Simulation summary

HLE17 predicts that BaSeS (space group Cmcm) has a hole eff. mass (directional harmonic avg.) of 0.905 m_0. GW (G0W0@HSE06) predicts that titanium-site silver (Ag_{Ti}) in anatase titania (1 in every 10 substituted) (remark: doubtful) has a theoretical max. energy gap near EF of 1.953 eV. Experiment gives undoped TiO2 (I41/amd) a band gap of 3.17 eV (powder, 295 K, diffuse reflectance). PBEsol predicts that Mg₃ZnGe₂Si₂O₁₂ (space group P1) has a volume per atom of 11 Å³/atom. HSE06 gives Sr2SbAsO6 (space group C2/m) a ρ of 5.865 g cm⁻³, an average nearest-neighbor distance ⟨dNN⟩ of 2.110 Å, a length of lattice vector a of 9.888 Å, a b-axis length of 5.710 Å, a c of 5.760 Å and an interaxial angle β in the conventional cell of 125.4 deg. PET-OMat-S (machine-learned potential) predicts that a neutral gallium antisite on the zinc site (Ga_{Zn}) in Ca₆ZnGa (space group I4/mmm) (relative to the pure elements, supercell of 32 atoms) has a defect formation enthalpy ΔHf of -0.4 eV. r2SCAN gives antimony-site tin (Sn_{Sb}) in CaZnSbH (space group R3m) (1 in every 8 substituted) a theoretical max. energy gap near EF of 0.216 eV. HSE06 predicts that neutral copper in an interstitial position (Cuᵢ) in Pb₄SnS₅ (space group C2/m) (30-atom supercell) has a theoretical max. energy gap near EF of 0.450 eV and a theoretical energy gap between occupied and unoccupied states of 0.000 eV. Experiment gives undoped Pb0.8Sn0.2S (alloy, Pnma) a band gap of 1.22 eV (295 K, diffuse reflectance). r2SCAN gives the (101) surface of V4Fe5Ga (space group P4/mmm) (8.4 Å film) (remark: doubtful) an E_vac − EF of 3.9 eV. PET-OMat-S (machine-learned potential) predicts that Y₃Al (space group Pm3̄m) has a volume per atom of 27 Å³/atom. r2SCAN predicts that Cd₂HgZnTe₄ (space group Pmm2) has a length of lattice vector a of 4.550 Å, a b-axis length of 9.115 Å and a c of 6.464 Å. SG4 predicts that the (010) surface of Cs4PtO4 (space group C2/m) (13.2 Å film) has a D(E) averaged from about 0.2 eV below to about 0.2 eV above EF of 1.304 states/eV per atom. PBEsol gives indium-site lead (Pb_{In}) in a sheet of InSbSe₃ (25% Pb substitution) (remark: doubtful: the moment doesn't fit the electron count, so bands are partly filled on this k-mesh) a net μ_spin per cell of 0.778 μB and a largest atomic spin magnetic moment of 0.087 μB. r2SCAN+D3(BJ)-ATM predicts that a neutral indium monovacancy (V_{In}) (site 1 of 6) in In₃Se₂S (space group P3m1) (36-atom supercell) (remark: doubtful: the moment doesn't fit the electron count, so bands are partly filled on this k-mesh) has a net μ_spin per cell of 0.556 μB and a largest atomic spin magnetic moment of 0.071 μB. HSE06 gives Cs3RbBr4F4 (space group Amm2) a Voigt–Reuss–Hill shear modulus of 6.42 GPa, a modulus of elasticity (Hill average) of 17.09 GPa, an energy relative to the composition-weighted average of RbBrF and CsBrF in their I4/mmm forms of 4.101 meV per atom, a ν_VRH of 0.332, a polycrystalline P-wave velocity of 2.540 km s⁻¹ and an aggregate shear-wave velocity VS of 1.275 km s⁻¹. SevenNet-0 (machine-learned potential) predicts that Pt₃Cu₄ (space group I4/mmm) has an E_f of -0.1 eV/atom. r2SCAN predicts that tin-site copper (Cu_{Sn}) in Pb₂SnSe₂Te (space group P3m1) (1 in every 4 substituted) has a length of lattice vector a of 4.363 Å, a c of 10.85 Å, an avg. dopant–NN distance (6 neighbors) of 2.861 Å and a ΔV/V (per-atom volumes) of -2.283 %. r2SCAN gives a La₂GaN₃(001) slab (space group C2/c) (17.8 Å thick film) an ionization potential of 4.0 eV. r2SCAN+SOC gives ordered Hf₀.₅Zr₀.₅Zn₂ (space group Immm) an E_f of -0.3 eV/atom. HSE06 predicts that the (11-20) surface of Cs2KI3 (space group P-3m1) (10.5 Å film) has a theoretical VBM–CBM gap of 4.4 eV. SCAN+rVV10 predicts that the (0001) surface of Nb3W (space group R-3m) (4.6 Å film) (remark: doubtful: it includes the strain energy of another functional's geometry) has a surface energy of 3.0 J/m2. HISS predicts that Mg₂YIn₃ (space group C2/m) has a D(E) averaged from about 0.4 eV below to about 0.4 eV above EF of 0.327 states/eV per atom. LDA predicts that AgTaSeS2 (space group Cmcm) (remark: doubtful: it includes the strain energy of another functional's geometry) has an energy relative to the composition-weighted average of AgTaS₃ and AgTaSe₃ in their Cmcm forms of 32.93 meV per atom. r2SCAN+rVV10+SOC predicts that a neutral rhodium antisite on the titanium site (Rh_{Ti}) in ordered Hf₀.₅Ti₀.₅Rh₃ (space group P4/mmm) (32-atom supercell) has a D(E) averaged from about 0.4 eV below to about 0.4 eV above EF of 0.825 states/eV per atom. PBEsol predicts that LaPt₄ (space group I4/mmm) has an E_f of -0.5 eV/atom.